Simulation summary

Within SevenNet-0 (machine-learned potential), InAlO$_{3}$ [I4/mcm, no. 140] is found to have a formation energy of -2.1 eV per atom.
Within rev-vdW-DF2, ReAg$_{2}$Cl$_{6}$ [R$\bar{3}$, no. 148] ((0001) biaxial strain, ε = -0.8%) is found to have a net magnetic moment of 0.3 μB per atom.
B1 gallium arsenide was studied in GFN1-xTB (tight binding), where its shear modulus (Hill average) equals 22.80 GPa, its Young's modulus (Hill average) equals 61.52 GPa, its energy relative to the zinc blende structure equals 212.7 meV/atom, its Poisson's ratio (Hill average) equals 0.349, its longitudinal speed of sound in a polycrystal equals 4.015 km/s and its transverse speed of sound in a polycrystal equals 1.933 km/s. In experiments on GaAs (F-43m), the shear modulus is 46.6 GPa, the Poisson's ratio is 0.24, the longitudinal speed of sound is 5.2 km/s (293 K) and the transverse speed of sound is 3.35 km/s (300 K). In experiments on GaAs (zincblende, F-43m), the Young's modulus is 120 GPa.
ordered Sn$_{0.5}$Si$_{0.5}$C [P3m1, no. 156] was studied in DFT (r2SCAN), where its volume equals 14 Å³ per atom.